rhombohedral dibismuth triselenide, 2D sheet, number of layers: 2 by r2SCAN+D3(BJ) -> ionisation energy 5.76 eV
Sr₂SbVO₆ (Amm2) by HSEsol -> computed bandgap energy 0.00 eV
GaAlO₃ (Cm), neutral missing gallium atom (6-fold site), 30 atoms per supercell by WC -> computed largest energy gap near the Fermi level 3.000 eV, computed energy separation between the highest filled and lowest empty states 0.000 eV [experimental value: GaAlO3 (alloy, R-3c): band gap 6.45 eV (film, XPS energy-loss onset)]
Ga₂SeS (P3̄m1), 2D sheet, thickness 1 layer by HSE06@PBE -> computed bandgap energy 3.14 eV
Ta₆GeSi (Pm3̄), indium substituting for silicon, 1 in every 4 substituted by DFT (r2SCAN) -> density of states N(E) averaged over approximately EF ± 0.4 eV 0.837 states/eV per atom
γ-trisilicon tetranitride (Fd3̄m), carbon substituting for nitrogen, 3.12% C-doped by DFT-PBEsol -> unit cell dimension a 7.762 angstrom, average distance from the dopant site to its 4 nearest neighbors 1.891 angstrom, volumetric strain based on volume per atom 0.602 %
GaAl₂As₃ (Cm), neutral missing arsenic atom (site 3 of 6), 36-atom cell, μi = μi(pure element) by PET-OMat-S (machine-learned potential) -> formation enthalpy 3.37 eV
Ge2Bi2Se5 (P-3m1), sheet, 1 layer by r2SCAN+rVV10 -> formation energy from the elements -0.28 eV/atom
In₃Ga₂As₃Sb₂ (Cm) by PBEsol+D3 -> computed energy separation between the highest filled and lowest empty states 0.000 eV
InSb3Te6 (R3m), Cl substituting for Te (site 2 of 6), 1 in 24 by r2SCAN+D3(BJ) -> unit cell dimension a 4.270 angstrom, c 61.46 angstrom, average distance from the dopant site to its 3 nearest neighbors 2.967 angstrom, volumetric strain based on volume per atom 0.087 %
TaAs (P-6m2), under +1.5% of biaxial strain in the (0001) plane by DFT (r2SCAN) -> density of states N(E) averaged over approximately EF ± 0.4 eV 0.179 states/eV per atom
CrPtTe4 (P-3m1) by PET-OMat-S (machine-learned potential) -> formation energy from the elements -0.32 eV/atom
Mg2SSe (P-4m2), As substituting for Se, 1 in 8 by PBEsol+D3(BJ) -> total spin magnetic moment of the cell 1 Bohr magnetons, max. atomic spin moment ms 0.288 Bohr magnetons
MgZnCl₄ (P2/m) by PBEsol+D3(BJ) -> electron effective mass m* 0.53 mₑ
HfPdSi(001) slab (Pnma), 7.5-Å-thick slab by DFT-PBEsol -> mean NN distance 2.543 angstrom, vertical distance between the film's topmost and bottommost nuclei 6.066 angstrom, min. internuclear distance 2.448 angstrom
stannic sulfide (I4₁/amd), bromine substituting for sulfur, 1 in every 16 substituted by rSCAN (remark: doubtful: it includes the strain energy of another functional's geometry) -> substitution energy 0.10 eV
ZrTiN₂(110) slab (P4/mmm), 8.8-Å-thick slab by DFT (LDA) (remark: doubtful: it includes the strain energy of another functional's geometry) -> surface energy per unit area 1.70 J/m2
tungsten(IV) sulfide, neutral missing sulfur atom in a sheet, supercell size: 36 atoms, chemical potential limit: W-rich by DFT-PBEsol -> formation enthalpy 1.68 eV
AgP2VSe6 (C2), sheet, 2 layers by HSE03 -> total magnetic moment per atom 0.20 μB per atom
SrCaTi2O6, (100) film, about 8 Å thick by PBE0+D3(BJ) -> electron affinity (EA) 2.79 eV
W₂S₃Te (Pmc2₁) by r2SCAN+D3(BJ) -> unit cell dimension a 3.257 angstrom, lattice parameter b 5.605 angstrom, c 13.12 angstrom, calculated density 8.201 g cm⁻³, mean NN distance 2.455 angstrom, mean interlayer distance 6.561 angstrom
InAlSe₂Te (Cm), 2D sheet, thickness 1 layer by DFT (LDA) (remark: doubtful) -> vacuum work function 5.51 eV
MoPtS₃Se (Pm) by rVV10 -> formation energy from the elements -0.43 eV/atom
Ba₂SrZr₂Nb₂O₁₂ (R3̄m) by DFT-PBEsol -> hole effective mass mh* harmonically averaged over directions 1.358 mₑ